First-principles data

Calculations on BaTiAs2O8 (space group P-3) with DD-RSH-CAM yield an onset of strong absorption (10 per μm) of 6.598 eV, a reflectance at 589 nm of 8.397 %, a refractive index at 589 nm of 1.816, an extinction coefficient at 589 nm of 0.000, a refractive index at 193 nm of 2.349 and an extinction coefficient at 193 nm of 0.046.
With DFT (r2SCAN), we obtain for Ga5N2P3 (space group R3m) a volume of 16.6 Å³/atom.
With DFT-PBEsol, we obtain for CoNi2Sb8 (space group P-1) a volume of 21.7 Å³/atom.
Calculations on Sr2SnO2S2 (space group C2/m) with DFT-PBEsol yield a formation energy of -1.99 eV/atom.
With DFT-PBEsol, we obtain for CoPt4Cu3 intermetallic (space group P3m1) a density of 16.00 g/cm³, a mean distance to the nearest neighbour of 2.585 Å, a lattice constant a of 2.683 Å, a lattice constant c of 17.15 Å and a mean distance from the Pt site to its 12 nearest neighbours of 2.689 Å.
With DFT-PBEsol, we obtain for Sc2Ti2CrAl3 intermetallic (space group I-4m2) a calculated band gap of 0.00 eV.
Calculations on C7H3F2As (space group P21/m) with PET-MAD-S 1.6+D3(BJ) (machine-learned potential) (remark: doubtful: it relaxed to a cell whose proportions differ from the given one's by over 8%) yield a lowest optical phonon at the zone centre (negative if imaginary) of 37.52 cm⁻¹.
With DFT-PBEsol, we obtain for Sr3PSb (space group Pmmn) a volume of 33.3 Å³/atom.
Calculations on SrBF5 (space group Pmn2_1) with HSE12 yield a calculated smallest direct gap of 10.71 eV and a median energy of the optical transitions of 20.63 eV.
Calculations on CsMg2Hg2As3 (space group Pmmm) with WC (remark: doubtful: it includes the strain energy of another functional's geometry) yield a formation energy of -0.39 eV/atom.
Calculations on Ti2Rh2Co2ZnAl (space group Pmmm) with hybrid DFT (HSE06) (remark: doubtful: it includes the strain energy of another functional's geometry) yield an energy relative to the P-4m2 order of 8.741 meV/atom.
With DFT-PBEsol, we obtain for Na2CuSbS4 (space group I-42m) a formation energy of -0.53 eV/atom.
Calculations on Cs2O (cesium oxide) (space group R-3m) (using the Rb2O cell parameters) with DFT-PBEsol yield a bulk modulus of 14 GPa.
Calculations on AgH4WNSe4 (space group I-4) with HSE06+D3 yield a volume of 18.5 Å³/atom.
Calculations on TiAlO3 (titanium aluminum oxide) (space group Pnma) (ε_biax = +1.5% in the (001) plane) with DFT (r2SCAN) yield a density of states within about 0.4 eV of the Fermi level of 0.229 states/eV per atom, a spin polarisation near the Fermi level of 99.92 %, a largest spin moment on one atom of 0.926 μB, an energy relative to the unstrained cell of 6.026 meV/atom and a mean in-plane stress, positive in tension of 7.336 GPa.
With DFT-PBEsol, we obtain for Ga2Au2Sn intermetallic (space group P3m1) a formation energy of -0.06 eV/atom.
With hybrid DFT (HSE06), we obtain for La6In2AlGe (lanthanum indium aluminum germanide) (space group F222) a calculated band gap of 0.00 eV.
With DFT (r2SCAN), we obtain for HfSi2O6 (space group C2) a mean distance from the Hf site to its 4 nearest neighbours of 1.933 Å.
Calculations on Sn3SeTe2 (space group I4/mmm) with DFT (r2SCAN) yield a lattice constant a of 4.431 Å, a lattice constant c of 18.75 Å, a density of 6.229 g/cm³, a mean distance to the nearest neighbour of 3.067 Å, a shortest distance from Sn to its first shell of neighbours of 2.998 Å and a longest distance from Sn to its first shell of neighbours of 3.222 Å.
With optB88-vdW, we obtain for W5Ge (tungsten germanide) (space group Cmmm) a density of states within about 0.2 eV of the Fermi level of 0.717 states/eV per atom.
With DFT (r2SCAN), we obtain for IrCo4Ni2 intermetallic (space group R3m) (ε_biax = -1% in the (0001) plane) a calculated band gap of 0.00 eV.
Calculations on B2 W0.5Mo0.5 with DFT (r2SCAN) yield a density of states within about 0.2 eV of the Fermi level of 0.469 states/eV per atom and a mean Fermi velocity of 6.571 10⁵ m/s.
Calculations on Bi3GaS3Te3 (space group Pm) (ε_biax = +2.4% in the (001) plane) with r2SCAN+rVV10 yield a lattice constant a of 7.302 Å, a lattice constant b of 4.217 Å, a lattice constant c of 10.37 Å, a density of 6.431 g/cm³, a mean distance to the nearest neighbour of 2.685 Å and a shortest distance from Te to its first shell of neighbours of 2.709 Å.
Calculations on BiSbSe4 (space group C2/m) with BEEF-vdW yield a density of states within about 0.2 eV of the Fermi level of 0.413 states/eV per atom.
Calculations on LaY4 intermetallic (space group R-3m) with hybrid DFT (HSE06) yield a formation energy of 0.05 eV/atom.
Calculations on HgCr2O4 (mercury chromium oxide) (space group I4_1/amd) (ε_biax = -3% in the (100) plane) with DFT (LDA) yield a largest spin moment on one atom of 2.950 μB. In experiments on HgCr2O4 (Fd-3m), the ordered moment is 1.74 μB (for Cr, assuming a single magnetic phase, at a low temperature, by neutron diffraction, on a polycrystal).
Calculations on MnNi2Co3 (space group C2/m) with MACE-MPA-0 (machine-learned potential) yield a volume of 11.2 Å³/atom.
Calculations on tetragonal perovskite KNbO3 with DFT (r2SCAN) (remark: doubtful: the cells may differ in a second way, such as a distortion that only some of them made, so their differences needn't come from the stated change) yield a mean electron effective mass of 0.43 m_e.
With MACE-MPA-0 (machine-learned potential), we obtain for Pd6Ga (space group R-3) a lowest optical phonon at the zone centre (negative if imaginary) of -34.89 cm⁻¹.
Calculations on Co2WGe2 (cobalt tungsten germanide) (space group I4/mmm) with PET-OMat-S (machine-learned potential) (remark: without LO-TO splitting) yield a highest zone-center phonon frequency of 348 cm-1.
Calculations on Cu4Zn2SnGeSe8 (space group C2) (external pressure of 1 GPa) with hybrid DFT (HSE06) (remark: doubtful: the cell may not be fully relaxed) yield a volume of 22.4 Å³/atom.
Calculations on Ti4NbGa3 intermetallic (space group I4/mmm) with MACE-MPA-0 (machine-learned potential) yield an elastic constant C44 of 89.21 GPa, a Poisson's ratio (Hill average) of 0.363, a longitudinal speed of sound in a polycrystal of 5.350 km/s, a transverse speed of sound in a polycrystal of 2.478 km/s and an elastic Debye temperature of 328.3 K.